First-principles data

LDA predicts that CdHg3I8 (Pmm2, #25) has an average volume per atom of 38.0 Å3/atom. LAK gives WNb2MoO10 (P-4m2) an average volume per atom of 14.5 Å3/atom. r²SCAN predicts that Si5C3SnGe (Cm) has an average volume per atom of 14.9 Å3/atom. GGA-PBEsol gives NaLaHfZrO6 (I-4) an average volume per atom of 13.2 Å3/atom. As measured, LiCl (Fm-3m) has a volume of 17.00 Å³/atom (diffraction). GGA-PBE gives B1 LiCl an average volume per atom of 17.0 Å3/atom. MACE-MPA-0 (machine-learned potential) predicts that CoCuSi4 (R-3m, #166) has an average volume per atom of 13.8 Å3/atom. AM05 gives SiGe4C (Cm) an average volume per atom of 19.1 Å3/atom. vdW-DF gives Li4GeS3O (Cmc21) an average volume per atom of 17.5 Å3/atom. SevenNet-l3i5 (machine-learned potential) gives BiSbAsPO8 (Pm) an average volume per atom of 14.9 Å3/atom. SevenNet-0+D3(BJ) (machine-learned potential) gives Bi4Sb4S6Te5Se (Pm, #6) an average volume per atom of 27.5 Å3/atom. PBE+D3(BJ) gives Janus PtSSe an average volume per atom of 18.4 Å3/atom. MACE-MPA-0 (machine-learned potential) gives W2Ta2SeSTe6 (Pm, #6) an average volume per atom of 26.7 Å3/atom. r²SCAN gives CuSi2N3 (Cmc2_1, #36) an average volume per atom of 10.5 Å3/atom. GGA-PBEsol predicts that Cu3AgBr4 (P-43m, #215) has an average volume per atom of 23.4 Å3/atom. SevenNet-l3i5 (machine-learned potential) predicts that SnHf2SiO8 (Pmmm, #47) has an average volume per atom of 11.6 Å3/atom. RPBE gives Hf2ZrTiO8 (P1, #1) an average volume per atom of 11.8 Å3/atom.